PBEsol run on GaN: GaN with 1 O and 3 H added, and 1 Ga and 1 N removed, in charge state +1, structure 96ff25 finished: E_rel (start = 0) = -1.77 eV
r2SCAN+rVV10 with independent particles and HSE06's gap run on Be3Ga7AlI16 (P1), gap: HSE06, wavelength: 589, thickness: 500 finished: difference in optical absorption threshold between polarizations = 0.26 eV, absorption coefficient at 589 nm = 0.00 per μm, theoretical maximum solar cell efficiency for a film 500 nm thick = 4.1 %, independent-particle electronic dielectric constant = 5.44, reciprocal dispersive power = 10.4
r²SCAN run on Mg2Pt (Fddd) finished: mean atomic volume = 19 Å^3/atom
r2SCAN+U ΔSCF run on Na3B7O12 (I-43d) finished: Stokes shift ΔS of Eu²⁺ = 0.25 eV
r²SCAN run on Pd5GaP(001) surface (P4/mmm) finished: surface energy σ = 1.4 J m-2
r²SCAN run on Rh2PbSb (P-6m2) finished: magnetic moment per atom = 0.0 μB/atom
r2SCAN+rVV10 run on CoFe2AsTe5 (P-1) finished: mean atomic volume = 20 Å^3/atom
r2SCAN+D4 run on Sc2HfO4I2 (P-3m1) finished: density = 6.31 g cm⁻³
r2SCAN+rVV10 run on Ta2SiB2(010) surface (Cmmm) finished: surface energy σ = 0.6 J m-2
r²SCAN run on PtCu (Pm-3m) finished: density = 16.05 g cm⁻³, signed distance to the hull of all other phases (positive above) = 60 meV/atom, cohesive energy E_c = 4.91 eV/atom, DOS(E_F) = 1.16 per eV per atom; vs measured: PtCu (hongshiite, R-3m): density = 15.75 g/cm³
r²SCAN run on RaSrO2 (Fd-3m) finished: formation energy per atom = -2.7 eV/atom
HSE06 run on Y2ZrSe5 (Pnma) finished: calculated smallest valence-to-conduction band separation at the same k-point = 1.62 eV
r2SCAN+rVV10 run on Ag2PdO2 (Immm) finished: mean atomic volume = 13 Å^3/atom; vs measured: volume = 13.56 Å³/atom (diffraction)
PBEsol run on Ge: the Ge(001) surface with 3 P and 3 H added, structure b61fd8 finished: E_rel (start = 0) = 0.67 eV
PBEsol run on Si: silicon with 1 As and 2 Ga added, and 1 Si removed, structure 57c824 finished: E_rel (start = 0) = -0.18 eV
r²SCAN run on MgPtGe (Pnma) finished: density = 9.41 g cm⁻³, cohesive energy E_c = 4.39 eV/atom, DOS(E_F) = 0.295 per eV per atom
PBEsol run on InP: InP with 2 C and 2 O added, and 1 In and 1 P removed, in charge state −2, structure be8150 finished: E_rel (start = 0) = 1.09 eV
r2SCAN+rVV10 run on sulvanite-type Cu3TaS4, neutral vacant sulfur site (Va_S) finished: net moment change per monovacancy (ΔM_vac) = 0.00 Bohr magnetons
HSE06 run on YCuOSe (R-3m) finished: calculated smallest valence-to-conduction band separation at the same k-point = 2.20 eV; vs measured: YCuOSe (tetragonal, P4/nmm): optical gap = 2.58 eV (powder, direct, diffuse reflection)
r²SCAN run on Ce3Pa17 (P4/mmm) finished: calculated VBM–CBM gap = 0.0 eV
r2SCAN+D4 run on LuTeBr (C2/m), (001) surface finished: ionization potential = 5.7 eV
r²SCAN run on Zr2InN MAX phase finished: density = 7.40 g cm⁻³, signed distance to the hull of all other phases (positive above) = -18 meV/atom, cohesive energy E_c = 5.87 eV/atom, DOS(E_F) = 0.40 per eV per atom; vs measured: density = 7.53 g/cm³ (hexagonal, X-ray density)
r²SCAN run on pyrite-type CoPS(100) surface, spin-unpolarized finished: ionization potential = 5.3 eV
r²SCAN run on Pt4TlAs4P2 (Cc) finished: density = 10.88 g cm⁻³, signed distance to the hull of all other phases (positive above) = 25 meV/atom, cohesive energy E_c = 4.46 eV/atom, DOS(E_F) = 0.29 per eV per atom
PET-MAD, on a structure that it relaxed and DFT didn't run on Pd6SiTe2(10-10) surface (P-62m) finished: H adsorption energy from a machine-learned potential (structure relaxed with the same potential) = -0.21 eV, S adsorption energy from a machine-learned potential (structure relaxed with the same potential) = -0.74 eV, difference in adsorption energies E_ad(H) − E_ad(S) predicted by an ML potential on its own relaxed structures = 0.54 eV
HSE06 defect energies in mass action run on 4H-SiC, doped with 10^18.9 cm⁻³ Al, grown at 1900 °C with anion share 1 and 10^−1 bar of hydrogen (remark: hydrogen from H2 or its compound with the anion, whichever gives it the lower chemical potential) finished: log₁₀ of the free-hole density n_h in cm⁻³ = 17.74, log₁₀ of the concentration of compensating charges in cm⁻³ = 14.14, supersaturation expressed as a chemical potential difference = -0.838 eV
r²SCAN run on Tm3Ni2In4 (P-62m) (remark: 4f moments left out) finished: magnetic moment per atom = 0.0 μB/atom
r²SCAN run on cerussite (PbCO3) finished: r2SCAN electronic dielectric constant = 3.84
HSE06 run on BiSb3Se6 (Pmn21) finished: calculated VBM–CBM gap = 1.3 eV
BEEF-vdW against the same structure run on Pt2CuAl (Fm-3m), compare: structure finished: BEEF-vdW energy difference, this structure minus the lower one in its trial report = 43 meV/atom
HSE06, with the vacuum from r2SCAN+rVV10 run on TlBi(PO4)2(001) surface (I-4) finished: HSE06 ionisation potential (IP) = 8.31 eV, electron affinity (EA) from the HSE06 hybrid functional = 5.80 eV
DD-r2SCANH with spin-orbit coupling run on CsGaS2-mC16 (C2/c) finished: calculated VBM–CBM gap = 5.6 eV